DFT results

HSE gives Zn2BeO3 in Imm2, no. 44 a theoretical smallest direct gap of 3.57 eV, a theoretical density of 5.22 g cm⁻³ and a decomposition energy ΔEd (compound minus competing phases) of 76 meV/atom.
HSE predicts that AgP2 in P21/c, no. 14 has a theoretical smallest direct gap of 1.36 eV.
HSE predicts that CeV2O5 in Cmcm, no. 63 has a theoretical smallest direct gap of 1.26 eV.
HSE predicts that CuScSe2 in R3m, no. 160 has a theoretical smallest direct gap of 2.21 eV and a theoretical band-gap energy (incl. SOC) of 1.20 eV.
optB88-vdW gives BiAsTeSe2 in R3m, no. 160 a theoretical smallest direct gap of 0.15 eV.
HSE predicts that Ga2GeO5 in P-1, no. 2 has a theoretical smallest direct gap of 4.76 eV and a theoretical band-gap energy (incl. SOC) of 4.67 eV.
r2SCAN+U predicts that NaSrVF6 in P212121, no. 19 has a theoretical smallest direct gap of 1.92 eV and a theoretical band-gap energy (incl. SOC) of 1.92 eV.
Experiment gives GeS2 (phase not stated) a density of 2.94 g/cm³ (287 K). HSE06+D3 gives GeS2 in P42/nmc, no. 137 a theoretical smallest direct gap of 2.51 eV, a theoretical density of 3.53 g cm⁻³ and a decomposition energy ΔEd (compound minus competing phases) of 17 meV/atom.
In experiments on Ag3PS4 (Pmn21), the band gap is 2.43 eV (powder, diffuse reflectance). r2SCAN+rVV10 predicts that Ag3PS4 in Pmn21, no. 31 has a theoretical smallest direct gap of 1.62 eV.
HSE predicts that dolomite-type MgSn(BO3)2 has a theoretical smallest direct gap of 6.00 eV, a theoretical density of 4.51 g cm⁻³ and a decomposition energy ΔEd (compound minus competing phases) of -6 meV/atom.
HSE gives Y2CuGe4O12 in P-1 a theoretical smallest direct gap of 4.60 eV.
r2SCANh gives Mg2ZrO4 in C2/m, no. 12 a theoretical smallest direct gap of 5.36 eV, a theoretical band-gap energy (incl. SOC) of 5.36 eV, a theoretical density of 3.77 g cm⁻³ and a decomposition energy ΔEd (compound minus competing phases) of 99 meV/atom.
HSE06+D3 gives Ho2CF2 in P-3m1, no. 164 (remark: 4f levels left out) a theoretical smallest direct gap of 2.12 eV.
r2SCAN+U predicts that braunite (Mn7SiO12) has a theoretical smallest direct gap of 0.57 eV.
Experimentally, LaGaO3 (Pnma) has a band gap of 4.4 eV (orthorhombic perovskite). HSE predicts that orthorhombic perovskite LaGaO3 has a theoretical smallest direct gap of 5.51 eV.
HSE predicts that Sr2Ag2NiO2Se2 in I4/mmm has a theoretical smallest direct gap of 1.71 eV.